DFT results

Ge2TeSe (R3m) was studied in PBEsol, where its volume equals 24.0 Å³/atom.
baddeleyite-type hafnia (ε_biax = +2.4% in the (001) plane) was studied in MACE-MPA-0 (machine-learned potential), where its volume equals 12.1 Å³/atom. Measurements on unstrained HfO2 (P21/c) find a volume of 11.53 Å³/atom (diffraction).
ordered Si0.5Sn0.5 (No. 8) (ε_biax = +1% in the (001) plane) was studied in PBEsol, where its volume equals 21.3 Å³/atom.
Within LAK, technetium mononitride (No. 221) (P = 6 GPa) is found to have a volume of 11.0 Å³/atom.
Within PBE, W3GePb5 (No. 42) is found to have a volume of 22.1 Å³/atom.
hcp cadmium metal (ε_biax = +2% in the (0001) plane) was studied in MACE-MPA-0 (machine-learned potential), where its volume equals 22.6 Å³/atom. In experiments on unstrained Cd (P63/mmc), the volume is 21.59 Å³/atom (diffraction).
Within r²SCAN+D3(BJ)-ATM, zinc dichloride (No. 166) is found to have a volume of 21.2 Å³/atom. When ZnCl2 (P21/c) is measured, the volume is 25.33 Å³/atom (diffraction).
Within PBE, wurtzite zinc(II) oxide is found to have a volume of 12.4 Å³/atom. As measured, ZnO (P63mc) has a volume of 11.90 Å³/atom (293 K, diffraction).